DFT results

BeSiN<sub>2</sub> [No. 112] | r²SCAN | cell volume per atom: 8.3 Å³ per atom [expt.: BeSiN2 (Pna21): volume = 8.36 Å³/atom (diffraction)]
Au<sub>2</sub>In<sub>4</sub>Bi [No. 166] | r²SCAN | cell volume per atom: 25.8 Å³ per atom
KAsP<sub>2</sub>O<sub>7</sub> [No. 14] | r²SCAN | cell volume per atom: 16.3 Å³ per atom
Nb<sub>2</sub>N [No. 58] | r²SCAN | cell volume per atom: 13.5 Å³ per atom
TiNbO<sub>3</sub>N [No. 1] | r²SCAN | cell volume per atom: 10.2 Å³ per atom
CaBe2Zn9 [I41/amd] | r²SCAN | cell volume per atom: 14.3 Å³ per atom
alpha-PbO2-type GeO<sub>2</sub> | GGA-PBEsol | cell volume per atom: 9.2 Å³ per atom [expt.: GeO2 (P42/mnm): volume = 9.26 Å³/atom (diffraction)]
PaNi<sub>3</sub> [No. 194] | r²SCAN | cell volume per atom: 14.2 Å³ per atom
ZnIn<sub>2</sub>S<sub>4</sub> [No. 82] | HSE | cell volume per atom: 24.5 Å³ per atom [expt.: ZnIn2S4 (R3m): volume = 22.65 Å³/atom (diffraction)]
SnS [P213] | r2SCAN+rVV10 | cell volume per atom: 26.5 Å³ per atom [expt.: SnS (Pnma): volume = 24.54 Å³/atom (diffraction)]
AuGaSe2 [Ibam] | r2SCAN+rVV10 | cell volume per atom: 24.0 Å³ per atom
Sm<sub>4</sub>Al<sub>2</sub>O<sub>9</sub> [No. 14] | r²SCAN | cell volume per atom: 14.5 Å³ per atom
PdPtP<sub>4</sub> [No. 14] | r2SCAN+rVV10 | cell volume per atom: 15.6 Å³ per atom
TlMoO4 [P-3m1] | GGA-PBEsol | cell volume per atom: 19.0 Å³ per atom
Cs2MgSn [P63/mmc] | r2SCAN+rVV10 | cell volume per atom: 44.2 Å³ per atom
ordered Mg<sub>0.5</sub>Cd<sub>2.5</sub>As<sub>2</sub> [No. 59] | r2SCAN+rVV10 | cell volume per atom: 25.1 Å³ per atom
AcBiO<sub>4</sub> [No. 141] | r²SCAN | cell volume per atom: 14.9 Å³ per atom
ordered Mg<sub>0.5</sub>Cd<sub>0.5</sub>Te<sub>2</sub> [No. 148] | r2SCAN+rVV10 | cell volume per atom: 30.1 Å³ per atom
AgGa<sub>2</sub>Si<sub>2</sub>As<sub>5</sub> [No. 9] | r²SCAN | cell volume per atom: 22.4 Å³ per atom
SiPF<sub>7</sub> [No. 198] | r²SCAN | cell volume per atom: 15.9 Å³ per atom
ScOsSi3 [Cmmm] | revTPSS | cell volume per atom: 16.6 Å³ per atom
AgAl<sub>4</sub>Sb<sub>3</sub>Te<sub>2</sub> [No. 119] | r2SCAN+rVV10 | cell volume per atom: 29.6 Å³ per atom
Ag2AuGe2Si3P6 [Cm] | r²SCAN | cell volume per atom: 20.2 Å³ per atom
Th3Sb4 [I-43d] | r²SCAN | cell volume per atom: 30.3 Å³ per atom [expt.: volume = 29.51 Å³/atom (diffraction)]